Simulation summary

Q: What does HSE06 give for In8TeSSe6 [P3m1, No. 156]?
A: The calculated E_gap is 1.0 eV.

Task: estimate the HSE06@PBE result for ZnPtF6 [R-3] (+1% uniaxial strain along [11-20]).
Answer: calculated E_gap 4.3 eV

Task: estimate the r2SCAN result for AlGa4InN6 [P3m1, No. 156].
Answer: calculated E_gap 1.4 eV

Q: What does GLLB-SC give for TiCdCu2Te4 [I-42m, No. 121] (ε_[110] = -1%, uniaxial)?
A: The calculated E_gap is 0.9 eV.

Task: estimate the HSE06@PBE result for Sn3Si2GeS12 [P1].
Answer: calculated E_gap 2.6 eV

Task: estimate the PBE result for In2O3 [R-3m, No. 166] (remark: doubtful: it relaxed to a cell whose proportions differ from the given one's by over 8%).
Answer: calculated E_gap 0.9 eV
Experiment gives In2O3 (cubic bixbyite, Ia-3) a band gap of 2.7 eV (single crystal, photoemission).

Task: estimate the HSE06@PBE result for HfSi3O8 [Fmm2, No. 42] (at a pressure of 3 GPa).
Answer: calculated E_gap 6.6 eV

Task: estimate the GW (G0W0@PBE) result for KCsHCl [P4mm, No. 99] (ε_[001] = +1.2%, uniaxial).
Answer: calculated E_gap 5.2 eV

Task: estimate the PBEsol result for Fe2Hf [Fd-3m, No. 227] (alternating spin-up and spin-down (001) planes).
Answer: calculated E_gap 0.0 eV

Q: What does B3LYP give for Al4P3As [Amm2, No. 38] (in the Al4P3Sb lattice)?
A: The calculated E_gap is 3.0 eV.

Task: estimate the PBEsol result for GaIn3AsSb3 [Cm, No. 8] (ε_[100] = -0.75%, uniaxial).
Answer: calculated E_gap 0.0 eV

Task: estimate the LDA result for Ga2SeS [P-6m2].
Answer: calculated E_gap 1.0 eV

Q: What does PBEsol give for AlGa2As3 [I-4m2, No. 119]?
A: The calculated E_gap is 0.8 eV.

Task: estimate the PBEsol result for AgYOS [I-4m2, No. 119] (at a pressure of 2 GPa).
Answer: calculated E_gap 0.0 eV

Task: estimate the LAK result for HgCdSeTe [R3m, No. 160] (in the MgHgSeTe lattice).
Answer: calculated E_gap 0.0 eV

Q: What does LDA give for wurtzite BN (uniaxial [11-20] strain of +3%, laterally clamped)?
A: The calculated E_gap is 5.0 eV.
Experimentally, unstrained BN (hexagonal (α-BN), P63/mmc) has a band gap of 6.0 eV (approximate).

Q: What does PBE0 give for HgPbSe2 [P-4m2, No. 115]?
A: The calculated E_gap is 1.4 eV.

Task: estimate the PBEsol result for Pb3ZrTi2O9 [Pm] (+2.25% biaxial strain in the (001) plane, other dimensions held).
Answer: calculated E_gap 2.0 eV

Q: What does PBEsol give for a two-dimensional crystal of Pt2TiS2Se4 (uniaxially strained by +2% along a shortest lattice vector, transverse dimensions unchanged)?
A: The calculated E_gap is 0.7 eV.

Q: What does PBE+U give for Ti2SrPbO6 [P4mm, No. 99] (in the BaSrTi2O6 lattice)?
A: The calculated E_gap is 2.2 eV.
In the lab, Pb0.5Sr0.5TiO3 (alloy) shows an optical gap of 3.55 eV (film).

Q: What does r2SCAN give for KI [Fm-3m] (-0.5% uniaxial strain along [110])?
A: The calculated E_gap is 4.6 eV.
Experiment gives unstrained KI (rocksalt, Fm-3m) a band gap of 6.2 eV.

Task: estimate the PBE result for Mn4MgO8 [R-3m, No. 166] (ISPIN = 1).
Answer: calculated E_gap 0.0 eV

Task: estimate the WC result for BiVK2O6 [P4/mmm, No. 123] (at a pressure of 4 GPa).
Answer: calculated E_gap 0.0 eV

Q: What does vdW-DF-cx give for Sc3In2N5 [R-3m] (-3.6% uniaxial strain along [0001], other dimensions held)?
A: The calculated E_gap is 1.2 eV.

Task: estimate the PBE result for MoZrO2 [P-6, No. 174].
Answer: calculated E_gap 0.0 eV

Q: What does PBE give for Bi4Se3Te3 [C2, No. 5]?
A: The calculated E_gap is 0.4 eV.

Q: What does HSE06@PBE give for Ga4AlSb5 [I-4]?
A: The calculated E_gap is 1.0 eV.
When Al0.2Ga0.8Sb (alloy, F-43m) is measured, the band gap is 0.94 eV (300 K, cast ingot, p-type 8.6e17 to 2.8e18 cm-3, optical).

Q: What does r2SCAN give for AlB2Sb3 [Cmc21, No. 36] (at a pressure of 16 GPa)?
A: The calculated E_gap is 0.0 eV.

Task: estimate the r2SCAN result for Sn4Pt3PdTi4 [P-43m, No. 215] (+6.75% shear, axes [110] and [001]).
Answer: calculated E_gap 0.6 eV

Task: estimate the SCAN result for HfTa2Si6 [C222] (+2.4% biaxial strain in the (010) plane).
Answer: calculated E_gap 0.0 eV

Task: estimate the PBE result for Al2SbBi [Pm] (Pm order with 56% unlike pairs).
Answer: calculated E_gap 0.5 eV

Task: estimate the PBE result for ZrGa2PbO6 [R32, No. 155].
Answer: calculated E_gap 1.7 eV